Task: estimate the HSE06@PBE result for Zn4S3Se in P3m1 (-1% uniaxial strain along [11-20]).
Answer: theoretical VBM–CBM gap 2.68 eV

Q: What does DFT-r2SCAN give for Mg3Cd2Zn3Se8 in Cmm2?
A: The theoretical VBM–CBM gap is 2.06 eV.

In the lab, BaZrO3 (Pm-3m) shows a band gap of 4.74 eV (cubic perovskite, UV-visible transmittance).
Q: What does DFT-PBE give for cubic perovskite barium zirconate?
A: The theoretical VBM–CBM gap is 3.17 eV.

Q: What does DFT-PBEsol give for Sc2In2Al3N7 in Cm (-0.75% (001) biaxial strain)?
A: The theoretical VBM–CBM gap is 2.29 eV.

Task: estimate the PBEsol+U result for HfVTiO6 in P3m1.
Answer: theoretical VBM–CBM gap 0.00 eV

Q: What does HSE06@PBE give for a freestanding sheet of lead(II) oxide (biaxial in-plane strain ε = +1%)?
A: The theoretical VBM–CBM gap is 3.46 eV.

Measurements on HfSi2 (Cmcm) find a band gap of 0 eV (metallic, no gap).
Q: What does DFT-r2SCAN give for HfSi2 in I4/mmm?
A: The theoretical VBM–CBM gap is 0.00 eV.

As measured, MgZnO2 (alloy, P63mc) has a band gap of 4.5 eV (film).
Q: What does DFT-PBEsol give for MgZnO2 in Pmn21?
A: The theoretical VBM–CBM gap is 1.70 eV.